First-principles data

formula  space group  system  theory  remark  result  experiment
ordered PbS$_{0.5}$Se$_{0.25}$Te$_{0.25}$  R3m  -  r2SCAN0  -  calculated E$_{gap}$ 1.71 eV  -
wurtzite GaAs  P63mc  neutral As vacancy, 36-atom cell, Ga-rich  LDA  -  E$_{f}$ 2.62 eV  -
Hf$_{7}$TaC$_{5}$  Cm  -  r2SCAN  -  calculated E$_{gap}$ 0.00 eV  -
InNbP$_{2}$Br$_{2}$  Pm  2D sheet, 2 layers  r2SCAN  doubtful  CBM depth below vacuum 5.62 eV  -
ordered NiGe$_{0.5}$Si$_{0.5}$  Pmm2  -  LDA  -  density of states within about 0.2 eV of the Fermi energy 0.313 states/eV per atom; mean Fermi velocity ⟨v$_{F}$⟩ 5.793 10⁵ m/s  -
ordered Ga$_{0.4}$Al$_{0.6}$Sb(100)  Imm2  8.7 Å film  r2SCAN  -  CBM depth below vacuum 4.00 eV  -
Hg$_{2}$PBr  R3m  2D sheet, 3 layers  PBE+D3(BJ)  doubtful  work function 3.85 eV  -
CdI2-type HfSe$_{2}$  -  2D sheet, 1 layer  r2SCAN  -  valence band maximum below the vacuum level 5.82 eV  -
MoSeTe  P6$_{3}$mc  2D sheet, 2 layers  rVV10  -  cleaving energy 0.52 J m⁻²  -
ordered Ge$_{0.75}$Sn$_{0.25}$  P$\bar{3}$m1  indium substitutional on tin, 1 in 8  PBEsol  -  unit-cell parameter a 4.154 Å; unit-cell edge length c 13.73 Å; mean distance between the dopant and its 4 nearest neighbours 2.620 Å; ΔV/V (per-atom volumes) -0.215 %  -
ordered Sc$_{0.75}$In$_{0.25}$N  R$\bar{3}$m  -  PBEsol  -  unit-cell parameter a 3.207 Å; unit-cell edge length c 31.10 Å; ρ 5.499 g/cc; average nearest-neighbor distance 2.246 Å; average distance from Sc to its 6 nearest neighbors 2.245 Å  -
PbSb2O6  P-31m  neutral Sb vacancy, 27-atom cell, from the pure elements  MACE-MPA-0 (machine-learned potential)  -  E$_{f}$ 11.74 eV  -
ordered Zn$_{0.5}$Cd$_{0.5}$SiBi$_{2}$  I$\bar{4}$  -  PBE+D3(BJ)  doubtful: it includes the strain energy of another functional's geometry  E$_{form}$ 0.29 eV atom⁻¹  -
B4C2SeS  -  sheet  HSE06@PBE  doubtful  valence band maximum below the vacuum level 4.61 eV  -
Sb$_{2}$Se$_{2}$Te  R3m  2D sheet, 2 layers  HSE06@PBE  -  calculated lowest direct band-gap energy E$_{dir}$ 0.624 eV  -
CoNi$_{3}$Si$_{4}$  Pm  neutral missing nickel atom (site 1 of 3), 32-atom cell  AM05  -  density of states within about 0.4 eV of the Fermi energy 0.288 states/eV per atom  -
In$_{3}$Ga$_{3}$AsP$_{4}$Sb  Pm  -  PET-OMat-S (machine-learned potential)  -  B$_{0}$ 58 GPa  -
FeOCl-type ZrNBr  -  -  PBE+D3(BJ)  -  V/N 21.4 Å³/atom  volume 21.37 Å³/atom (diffraction)
epsilon-TaN(10$\bar{1}$0)  P$\bar{6}$2m  16.5 Å film  PBEsol  -  work function 4.44 eV  TaN (phase not stated): work function 4.3 eV (film, approximate, gate metal)
Fe$_{2}$CoNi$_{2}$  Cm  -  r2SCAN  -  spin polarization around the Fermi energy -65.70 %; highest spin moment of any atom 2.983 μB  -
In3P2As  P3m1  neutral In vacancy (site 4 of 6), 36-atom cell, from the pure elements  PBE+D3(BJ)  doubtful: it includes the strain energy of another functional's geometry  E$_{f}$ 3.60 eV  -
In2GaAlAs4  Cm  -  PBE  -  V/N 26.6 Å³/atom  -
2H-MoSSe  P63mc  neutral Mo-on-S antisite, 24-atom cell  HSE06  -  calculated max. energy gap near E$_{F}$ 0.842 eV; calculated gap between the highest occupied and lowest unoccupied levels 0.842 eV; net μ$_{spin}$ per cell 2 μB; highest spin moment of any atom 2.120 μB  MoSSe (P3m1): optical gap 1.68 eV (film, 1 layer, photoluminescence)
ZrVC2  P4/mmm  P substituting for C (next to 4 V and 2 Zr), 1 in 16  LDA  -  unit-cell parameter a 3.147 Å; unit-cell edge length c 4.411 Å; mean distance between the dopant and its 6 nearest neighbours 2.394 Å; ΔV/V (per-atom volumes) 2.959 %  -
PbSiGe$_{2}$  P$\bar{4}$m2  neutral lead self-interstitial, 32-atom cell, from the pure elements  r2SCAN  doubtful: it includes the strain energy of another functional's geometry  E$_{f}$ 3.12 eV  -
MnCoPd$_{2}$(110)  Pmmm  6.7 Å film  PBE  -  average nearest-neighbor distance 2.611 Å; height difference between the highest and lowest nuclei in the film 4.653 Å; shortest interatomic distance d$_{min}$ 2.570 Å  -
VMoN$_{2}$(11$\bar{2}$0)  P$\bar{6}$m2  5.6 Å film  r2SCAN  doubtful: it includes the strain energy of another functional's geometry  E$_{surf}$ 2.55 J m⁻²  -
NbSe2  R-3m  sheet, 3 layers  PBE+D3(BJ)  -  work function 4.98 eV  NbSe2 (P63/mmc): work function 5.9 eV
ordered CdS$_{0.5}$Te$_{0.5}$  R3m  neutral tellurium antisite on the sulfur site (site 1 of 2), 32-atom cell, from the pure elements  PET-MAD-S 1.6 (machine-learned potential)  -  E$_{f}$ 0.43 eV  -
RuCuAl$_{4}$  P4/mmm  neutral ruthenium antisite on the copper site, 24-atom cell  optB88-vdW  -  density of states within about 0.4 eV of the Fermi energy 0.346 states/eV per atom  -
ZrSiC$_{2}$(10$\bar{1}$0)  P6$_{3}$mc  14.2 Å film  r2SCAN  -  average nearest-neighbor distance 1.942 Å; height difference between the highest and lowest nuclei in the film 13.98 Å; shortest interatomic distance d$_{min}$ 1.785 Å  -
K$_{3}$Cl$_{2}$Br  P$\bar{6}$m2  neutral bromine self-interstitial, 24-atom cell  PBE+D3(BJ)  doubtful  net μ$_{spin}$ per cell 0.333 μB; highest spin moment of any atom 0.109 μB  -